Calculated properties

Within HSE06@PBE, Pb2HgGa2O6 [R-3m] is found to have a computed E_g (direct) of 2.989 eV.
GeSiN2O [Cm] (+2% axial strain in the [010] direction) was studied in HSE06@PBE, where its computed E_g (direct) equals 4.777 eV.
Within DFT-PBEsol, Na2AgSbBr6 [Fm-3m] is found to have a computed E_g (direct) of 1.834 eV.
A sheet of tellurium(I) iodide (TeI) was studied in HSE06@PBE, where its computed E_g (direct) equals 1.510 eV.
Within HSE06@PBE, Ga7InP8 [P3m1] is found to have a computed E_g (direct) of 1.703 eV.
Within hybrid DFT (HSE06), zirconium titanate (ZrTiO4) [Cmmm] (under +2.25% shear between [100] and [001]) is found to have a computed E_g (direct) of 3.792 eV. As measured, unstrained ZrTiO4 (alloy, Pbcn) has a band gap of 3.65 eV (diffuse reflectance at room temperature).
Within GW (G₀W₀@PBE), sodium bismuth disulfide (NaBiS2) [R-3m] (+1.6% isotropic strain within the (0001) plane) is found to have a computed E_g (direct) of 2.183 eV. Measurements on NaBiS2 (alloy, Fm-3m) find a band gap of 1.4 eV (nanostructure, optical absorption).
Within PBE+rVV10L, Ag2InGaSe4 [I-4] (remark: doubtful: the gap is so narrow that the bands may be crossed or inverted) is found to have a computed E_g (direct) of 0.087 eV. In experiments on AgGa0.5In0.5Se2 (alloy, I-42d), the band gap is 1.4 eV (optical transmission edge).
Within GW (G₀W₀@LDA), 2H-aluminium nitride (+0.5% axial strain in the [0001] direction) is found to have a computed E_g (direct) of 5.852 eV. Experimentally, unstrained AlN (wurtzite, P63mc) has a band gap of 6.2 eV (298 K).
tetragonal perovskite potassium niobium oxide was studied in TPSS, where its computed E_g (direct) equals 2.288 eV.
Within PBE0, CuGaW2O8 [C2/c] (-1% isotropic strain within the (100) plane) is found to have a computed E_g (direct) of 2.599 eV.
Within HSEsol, RuGa2 [Fddd] (cell parameters taken from RuAl2) is found to have a computed E_g (direct) of 1.385 eV.
In2SeS [R3m] (+1.5% uniaxial strain along [0001]) was studied in HSE06@PBE, where its computed E_g (direct) equals 1.228 eV.
InGaSSe [P-6m2] (-3% uniaxial strain along [0001], other dimensions held) was studied in PBE+D3(BJ), where its computed E_g (direct) equals 0.477 eV.
aluminium selenide (Al2Se3) [R3] (+1.5% isotropic strain within the (0001) plane) was studied in DFT-PBEsol, where its computed E_g (direct) equals 1.024 eV. Experimentally, unstrained Al2Se3 (defect wurtzite, P63mc) has a band gap of 3.1 eV (300 K).
Within GW (G₀W₀@PBEsol), MoSeTe [R3m] is found to have a computed E_g (direct) of 1.703 eV.
ScSr2TaO6 [Pmm2] was studied in hybrid DFT (HSE06), where its computed E_g (direct) equals 2.884 eV.
HfTiZr2O8 [C222] was studied in DFT-PBEsol, where its computed E_g (direct) equals 3.035 eV.
Within PBEsol+D3, HgClI [P-4m2] is found to have a computed E_g (direct) of 0.697 eV.
hexagonal lanthanum(III) oxide [P-3m1] was studied in GW (G₀W₀@PBE), where its computed E_g (direct) equals 5.502 eV. Measurements on La2O3 (C-form, Ia-3) find an optical gap of 5.6 eV (film, onset of strong absorption, UV absorption edge).
CsKSnCl6 [F-43m] (-2.4% uniaxial strain along [001], other dimensions held) was studied in WC, where its computed E_g (direct) equals 2.437 eV.
Within PW91, MgZnIn4O8 [F-43m] is found to have a computed E_g (direct) of 1.411 eV.
alpha-CsCl [Pm-3m] (+1.5% biaxial strain in the (110) plane, other dimensions held) was studied in HSE06@PBE, where its computed E_g (direct) equals 6.143 eV. When unstrained CsCl (CsCl type, Pm-3m) is measured, the band gap is 8.3 eV (mostly low-temperature values).
Mo2SSe3 [P3m1] was studied in DFT (LDA), where its computed E_g (direct) equals 1.216 eV.